Computed values

* RbInS2 in C2/c: BLYP cell volume per atom 33.2 Å³ per atom [experiment: volume = 29.33 Å³/atom (diffraction)]
* Rb2ZrF6 in P-3m1: r2SCAN+rVV10 (remark: the highest polar mode's) Γ-point TO mode frequency 505 cm⁻¹
* beta-Ga2O3 in C2/m: vdW-DF3-opt2 lattice parameter along the a axis 12.340 Å, lattice parameter b 3.067 Å, cell parameter along the c axis 5.846 Å, β 103.76 deg [experiment: a = 12.21, b = 3.04, c = 5.8 Å (monoclinic beta, on the paper's own axes)]
* AgAsSe2 in R-3m: LAK formation energy per atom -0.03 eV/atom [experiment: AgAsSe2 (phase not stated): formation enthalpy = -54.4 kJ/mol (298 K, EMF)]
* Ca3Fe2Si3O12 in Ia-3d: revPBE+D3 formation energy per atom -2.56 eV/atom [experiment: formation enthalpy = -5771 kJ/mol, or -2.9906 eV/atom (andradite, 298 K)]
* Cs2CdGe3S8 in P2_12_12_1: PBE+D3 calculated Eg 2.25 eV [experiment: band gap = 3.38 eV (orthorhombic)]
* Ca12Al14O33 in I-4, on the r2SCAN structure: DD-r2SCANH calculated Eg 4.93 eV [experiment: Ca12Al14O33 (I-43d): optical gap = 5.0 eV (approximate value, undoped insulating)]
* Heusler Mn2VAl in Fm-3m: DFT (r2SCAN) m_spin(Mn) 3.29 Bohr magnetons, m_spin(V) 2.02 Bohr magnetons [experiment: ordered moment = 1.5 μB (L21, for Mn, 298 K, neutron powder diffraction), ordered moment = 0.9 μB (for V, by neutron diffraction)]
* chalcopyrite CdSiP2: r2SCAN+D3 calculated minimum direct energy gap 1.57 eV [experiment: smallest direct gap = 2.65 eV (chalcopyrite, 293 K, thermoreflectance)]
* K3B6O10Cl in R3m: optB86b-vdW lattice parameter along the a axis 10.100 Å, cell parameter along the c axis 8.832 Å [experiment: a = 10.075, c = 8.864 Å (296 K, diffraction)]
* cubic Zr3N4, geometry optimized with r2SCAN: HLE17 calculated minimum direct energy gap 1.00 eV [experiment: band gap = 1.6 eV (cubic (c-Zr3N4))]
* pyrite-type SiP2: hybrid DFT (HSE06) cell volume per atom 15.4 Å³ per atom [experiment: volume = 15.36 Å³/atom (diffraction)]
* perovskite NaMnF3: revTPSS cell volume per atom 12.9 Å³ per atom [experiment: volume = 12.76 Å³/atom (diffraction)]
* FeI2 in P-3m1: r2SCAN+rVV10 cohesive energy (Ec) 2.92 eV/atom [experiment: cohesive energy = 2.47 eV per atom (heats of formation)]
* PbFeO(BO3) in Pnma: revPBE+D3 (remark: D3 may have made this false) cell volume per atom 12.4 Å³ per atom [experiment: volume = 12.43 Å³/atom (diffraction)]
* magnetite (Fe3O4) in Fd-3m: B3LYP net magnetic moment μ 0.57 μB/atom [experiment: saturation moment per atom = 0.586 μB (inverse spinel, low temperature)]